NiPt3Zr4Ge4 (R3m, rhombohedral)
functional: DFT-PBEsol
cell volume per atom: 18.5 Å³/atom

Ga4InYN6 (Cm, monoclinic), +1.2% equibiaxial strain in (010)
functional: GFN1-xTB (tight binding)
E_strained − E_unstrained: 1.778 meV/atom
⟨σ∥⟩ (tension positive): 1.835 GPa

NbVO4 (Cmmm, orthorhombic), -1.2% uniaxial strain parallel to [100]
functional: MACE-MPA-0 (machine-learned potential)
E_strained − E_unstrained: 1.804 meV/atom
stress along the uniaxial loading direction (positive for tension): -4.161 GPa

Al2GaN3 (P-3m1, trigonal), biaxially strained by +3.6% in the (10-10) plane, cell otherwise fixed
functional: PET-OMAD-S (machine-learned potential)
E_strained − E_unstrained: 42.25 meV/atom
⟨σ∥⟩ (tension positive): 19.66 GPa

iron monoboride (FeB) (Pnma, orthorhombic), +2.4% uniaxial strain parallel to [010]
functional: RPBE
density of states within about 0.2 eV of the Fermi energy: 0.785 states/eV per atom
near-EF spin polarization: -77.43 %
largest local spin magnetic moment μ_spin: 1.166 μB
expt.: unstrained FeB (Pnma): ordered moment = 1.1 μB (for Fe, 4 K, magnetisation)

CuCo5 (P-3m1, trigonal), +0.8% equibiaxial strain in (0001)
functional: MEAM (force field)
E_strained − E_unstrained: 1.514 meV/atom
⟨σ∥⟩ (tension positive): 2.651 GPa

rhombohedral bismuth (R-3m, rhombohedral), -1.5% equibiaxial strain in (0001)
functional: vdW-DF
cell volume per atom: 41.0 Å³/atom
expt.: unstrained Bi (R-3m): volume = 35.39 Å³/atom (diffraction)

rhombohedral bismuth ferrite (R3c, rhombohedral), -1% uniaxial strain parallel to [1-100]
functional: DFT-PBEsol
largest local spin magnetic moment μ_spin: 3.606 μB
E_strained − E_unstrained: 0.443 meV/atom
stress along the uniaxial loading direction (positive for tension): -1.097 GPa
expt.: unstrained BiFeO3 (perovskite, R3c): ordered moment = 3.7 μB (for Fe, neutron diffraction)

CrCdSe2 (R3m, rhombohedral)
functional: DFT-PBE
density of states within about 0.2 eV of the Fermi energy: 0.511 states/eV per atom
Fermi-surface average of vF: 3.059 10⁵ m/s
near-EF spin polarization: 100 %
largest local spin magnetic moment μ_spin: 3.966 μB

TiBrCl (P4/nmm)
functional: DFT (LDA)
remark: doubtful
CBM effective mass: 0.69 m₀

cubic yttrium oxide (Ia-3, cubic)
functional: vdW-DF-cx
cell volume per atom: 14.9 Å³/atom
expt.: volume = 14.87 Å³/atom (diffraction)

lanthanum copper oxyselenide (LaCuOSe) (P4/nmm, tetragonal), -1.6% equibiaxial strain in (001)
functional: GW (G0W0@PBE)
computed bandgap: 2.55 eV
expt.: unstrained LaCuOSe (P4/nmm): band gap = 2.8 eV (direct)

Al7Ag (R-3m, rhombohedral)
functional: EAM (force field)
isotropic shear modulus μ (Hill approximation): 27.17 GPa
Young's modulus (Voigt–Reuss–Hill average): 73.57 GPa
stiffness matrix element C11: 123.0 GPa
stiffness matrix element C12: 66.74 GPa
stiffness matrix element C13: 63.02 GPa
stiffness matrix element C33: 123.7 GPa

Mn2CuAuSb2 (Cm, monoclinic), +0.5% uniaxial strain parallel to [001]
functional: DFT-PBE
maximum distance from Mn to its first-shell neighbors: 3.278 Å
average lateral strain: -0.189 %

AlN, sheet, +0.8% uniaxial strain along a shortest lattice vector
functional: DFT-PBEsol
ionization potential: 5.41 eV

Fe2OSe (R-3m, rhombohedral)
functional: DFT-PBE
density of states within about 0.2 eV of the Fermi energy: 0.867 states/eV per atom
Fermi-surface average of vF: 2.346 10⁵ m/s
near-EF spin polarization: -37.93 %
largest local spin magnetic moment μ_spin: 2.935 μB